compound  symmetry  system  theory  result  lab value
Co6Ni4Pd3Cu11  P2/m, No. 10  -  DFT (r2SCAN)  atomic volume 12 Å3/atom  -
MnPt4Ag  P4/mmm  (001) surface  DFT (r2SCAN)  surface energy γ 1.4 J/m^2  -
Ba2Nb2O5  Cmcm, No. 63  -  DFT (r2SCAN)  ρ 6.55 g/cm^3; energy above the lowest-energy combination of other phases 46 meV/atom; E_coh per atom 6.32 eV per atom; total density of states (TDOS) at E_F 0.26 per eV per atom  -
titanium(II) oxide  Pm-3m, No. 221  -  r2SCAN+U  formation energy from the elements -2.5 eV per atom  TiO (phase not stated): formation enthalpy -518.4 kJ/mol (298 K)
SrMnO3  P63/mmc  -  r2SCAN+U  bulk modulus B_0 161 GPa  SrMnO3 (4-layer polytype, P63/mmc): bulk modulus 115.6 GPa (powder, synchrotron XRD in diamond anvil cell)
Mg2MnWN4  Pmn21, No. 31  -  DFT (r2SCAN)  atomic volume 13 Å3/atom  -
β-trisilicon tetranitride  -  (11-20) facet  DFT (r2SCAN)  surface energy γ 2.2 J/m^2  Si3N4 (phase not stated): mean surface energy 1.8 J/m² (powder, clean, not oxidised)
YSbO4  P2/c  -  diffusion Monte Carlo on cohesion (with LDA's fixed nodes, against r2SCAN)  DMC correction to the cohesive energy 0.16 eV per atom  -
LaO(O2)  Cmcm, No. 63  -  r2SCAN, by a search for non-collinear orders  total magnetic moment allowing for noncollinear order 0.00 μB per formula unit  -
Ta2MoC2  P63/mmc, No. 194  -  DFT (r2SCAN)  theoretical electronic band gap 0.0 eV  -
Re2Si  Pbam, No. 55  -  DFT (r2SCAN)  ρ 16.11 g/cm^3; energy above the lowest-energy combination of other phases 7 meV/atom; E_coh per atom 6.83 eV per atom; total density of states (TDOS) at E_F 0.43 per eV per atom  -
Y6Fe3Ni  Cm  (20-3) surface  DFT (r2SCAN)  surface energy γ 0.9 J/m^2  -